BaPtP (P21/c) was studied in DFT-r2SCAN, where its net magnetic moment equals 0.0 μB per atom.
Within r²SCAN+rVV10, PdTl2 (Fm-3m) is found to have a density of 11.92 g/cm³, an energy above competing phases of 51 meV/atom, a cohesive energy of 3.18 eV/atom and a states at Fermi level of 0.36 per eV per atom.
Within r²SCAN+rVV10, ZrPt (No. 51) is found to have a volume of 18 Å³ per atom. When ZrPt (Pm-3m) is measured, the volume is 18.13 Å³/atom (diffraction).
Within DFT-r2SCAN, Nd2Ni2Ga (Immm) is found to have a volume of 20 Å³ per atom.
Within HSE (32% exact exchange), the Ge impurity in Al$_{36}$Ga$_{12}$N$_{48}$ strained by −1.5% is found to have an energy over the unstrained binaries of 35 meV per cation.
TiN on nitride planes Al·Al·Al·Al·Ga·Al·Al·Ga·Al·Al·Ga·Ga on GaN at −1% strain, In in channel plane 3 was studied in LDA (remark: planes in order from the GaN), where its sheet density equals 12.7 10¹²/cm², its mean barrier height equals 1.86 eV, its least buckling of a nitride plane equals 0.57 Å, its depth of the electron gas equals 5.58 Å and its subband splitting equals 1.04 eV.
Tl$_{2}$SrF$_{4}$ (No. 139) was studied in DFT-HSE06, where its calculated band gap equals 4.0 eV.
BaSrPt2 (Pmmn) was studied in r²SCAN+rVV10, where its density equals 9.32 g/cm³, its energy above competing phases equals 41 meV/atom, its cohesive energy equals 4.91 eV/atom and its states at Fermi level equals 0.10 per eV per atom.
ScOF (No. 43) was studied in G0W0@r²SCAN, where its least direct gap by G0W0 from r2SCAN equals 7.73 eV and its excess of the least direct gap over the band gap by G0W0 from r2SCAN equals 0.11 eV.
Within HSE (33% exact exchange) defect energies in mass action, zinc-doped GaAs containing 42 mol% GaP, with a dopant concentration of 10^19.3 cm⁻³, after growth in 10^−1 bar of hydrogen at 1000 °C and anion share 0.6 followed by annealing at 475 °C (remark: in holes, at the solubility limit) is found to have a log10 of the doping limit per cm³ of 19.80.
In$_{2}$Te$_{5}$(I) was studied in r²SCAN+rVV10, where its net magnetic moment equals 0.0 μB per atom.
K$_{2}$BaPo$_{2}$(0001) surface (No. 164) was studied in r²SCAN+rVV10, where its surface energy equals 0.2 J/m².